{"formula": "Ca2Pt3Sn", "sg": "#166", "xc": "GGA-PBEsol", "resistivity times mean free path, ρλ (in the basal plane) [10⁻¹⁶ Ω m²]": 18.96, "resistivity times mean free path, ρλ (along c) [10⁻¹⁶ Ω m²]": 7.738, "Poisson's ratio (Hill average)": 0.315, "longitudinal speed of sound in a polycrystal [km/s]": 4.176, "transverse speed of sound in a polycrystal [km/s]": 2.170, "elastic Debye temperature [K]": 268.5}
{"formula": "GeSi7C8", "sg": "#216", "xc": "mBJ", "mean electron effective mass [electron masses]": 0.33}
{"formula": "Li2CdSnTe2Se2", "sg": "#42", "xc": "MACE-MPA-0 (machine-learned potential)", "volume [Å³ per atom]": 30.2}
{"formula": "Mg2Hg4TeSSe4", "sg": "#12", "xc": "r²SCAN", "formation energy [eV per atom]": -0.49}
{"formula": "V2AlC", "sg": "R3m", "xc": "r²SCAN", "density of states within about 0.2 eV of the Fermi level [states/eV per atom]": 0.528, "mean Fermi velocity [10⁵ m/s]": 3.322, "Drude plasma energy (mean over directions) [eV]": 4.186, "Drude plasma energy (in the basal plane) [eV]": 4.879, "Drude plasma energy (along c) [eV]": 2.225, "resistivity times mean free path, ρλ (mean over directions) [10⁻¹⁶ Ω m²]": 10.99}
{"formula": "MgCu2Sn", "sg": "#225", "xc": "mBEEF", "density of states within about 0.2 eV of the Fermi level [states/eV per atom]": 0.247, "mean Fermi velocity [10⁵ m/s]": 9.197}
{"formula": "SiCl3", "sg": "#148", "case": "6 GPa", "xc": "PET-OMAD-S+D3(BJ) (machine-learned potential)", "volume [Å³ per atom]": 20.8}
{"formula": "Mg3Ir2PdIn3", "sg": "#189", "xc": "DFT-LDA", "volume [Å³ per atom]": 17.0}
{"formula": "zinc sulfide (ZnS)", "sg": "#186", "case": "10 GPa", "xc": "OFR2", "theoretical smallest direct gap [eV]": 2.691, "experiment": "ZnS (cubic, F-43m) at ambient pressure: band gap = 3.8 eV (single crystal)"}
{"formula": "ScTi2N3", "sg": "#164", "case": "constrained to the ScHf2N3 lattice", "xc": "HISS+SOC", "theoretical band gap [eV]": 0.00}
{"formula": "YNiIn2", "sg": "Cmcm", "xc": "optB88-vdW", "remark": "doubtful: it includes the strain energy of another functional's geometry", "formation energy [eV per atom]": -0.46}
{"formula": "Ge2Bi2S5", "sg": "P-3m1", "xc": "DFT-LDA", "volume [Å³ per atom]": 21.9}
{"formula": "CsNa2SbSeS3", "sg": "#8", "xc": "SOGGA11", "remark": "doubtful", "hole mass (harmonic mean over directions) [m_e]": 2.593}
{"formula": "As2TlO4F", "sg": "#12", "xc": "r²SCAN", "remark": "doubtful: it relaxed to a cell whose proportions differ from the given one's by over 8%", "hole mass (harmonic mean over directions) [m_e]": 0.914}
{"formula": "Fr2PdH6", "sg": "#225", "case": "3 GPa", "xc": "r²SCAN+SOC", "theoretical band gap [eV]": 3.36}
{"formula": "V3S2", "sg": "#139", "xc": "DFT-LDA", "density of states within about 0.2 eV of the Fermi level [states/eV per atom]": 0.660}
{"formula": "TiPdGe", "sg": "#62", "xc": "MS2", "remark": "doubtful: it includes the strain energy of another functional's geometry", "formation energy [eV per atom]": -0.79}
{"formula": "Y3PtNi2", "sg": "P4/mmm", "xc": "BEEF-vdW", "density of states within about 0.2 eV of the Fermi level [states/eV per atom]": 0.670}
{"formula": "chalcostibite copper antimony disulfide", "sg": "#62", "xc": "HSE06+D3(BJ)", "remark": "without LO-TO splitting", "highest zone-center phonon frequency [cm⁻¹]": 372, "experiment": "CuSbS2 (chalcostibite, Pnma): highest zone-centre phonon = 335 cm⁻¹ (film, Raman)"}
{"formula": "CuFe", "sg": "#65", "xc": "MACE-MPA-0 (machine-learned potential)", "volume [Å³ per atom]": 12.0}
{"formula": "AgAuIn2", "sg": "#38", "xc": "GGA-PBEsol", "volume [Å³ per atom]": 20.4}
{"formula": "Bi3SbSe3Te3", "sg": "R3m", "xc": "HSE06+D3(BJ)", "theoretical band gap [eV]": 0.69}
{"formula": "iridium pernitride (IrN2)", "sg": "#14", "case": "uniaxial strain ε = +1.5% along [100]", "xc": "GAM", "energy relative to the unstrained cell [meV/atom]": 3.422, "uniaxial stress, positive in tension [GPa]": 7.984}
{"formula": "PbZn2SeTe2", "sg": "Cm", "xc": "r²SCAN", "volume [Å³ per atom]": 31.2}
{"formula": "LaCuP", "sg": "#109", "xc": "r²SCAN", "density of states within about 0.2 eV of the Fermi level [states/eV per atom]": 0.631, "Drude plasma energy (mean over directions) [eV]": 2.917, "Drude plasma energy (in the basal plane) [eV]": 3.049, "Drude plasma energy (along c) [eV]": 2.635, "resistivity times mean free path, ρλ (mean over directions) [10⁻¹⁶ Ω m²]": 19.59, "resistivity times mean free path, ρλ (in the basal plane) [10⁻¹⁶ Ω m²]": 18.38}
{"formula": "NaBeAs", "sg": "P4/nmm", "xc": "HSE", "theoretical smallest direct gap [eV]": 2.055, "hole mass (harmonic mean over directions) [m_e]": 0.295}
{"formula": "Zn3Hg3SeTe5", "sg": "Pmm2", "xc": "PBE0", "theoretical band gap [eV]": 1.40}
{"formula": "Pt4Pd3In", "sg": "#139", "xc": "SevenNet-0 (machine-learned potential)", "lowest optical phonon at the zone centre (negative if imaginary) [cm⁻¹]": 57.74}
{"formula": "MnNiPdS6", "sg": "#149", "xc": "SCAN+rVV10", "remark": "not the ground state", "largest spin moment on one atom [μB]": 2.986}
{"formula": "MgPd3Pt2", "sg": "#164", "xc": "GAM", "lowest optical phonon at the zone centre (negative if imaginary) [cm⁻¹]": 94.68}
{"formula": "SnHf2S2Se4", "sg": "#5", "xc": "optB88-vdW", "theoretical band gap [eV]": 0.00}
{"formula": "CuSnBi", "sg": "#186", "xc": "r²SCAN", "lattice constant a [Å]": 4.341, "lattice constant c [Å]": 9.113, "density [g/cm³]": 8.737, "mean distance to the nearest neighbour [Å]": 2.711, "shortest distance from Cu to its first shell of neighbours [Å]": 2.655, "longest distance from Cu to its first shell of neighbours [Å]": 3.261}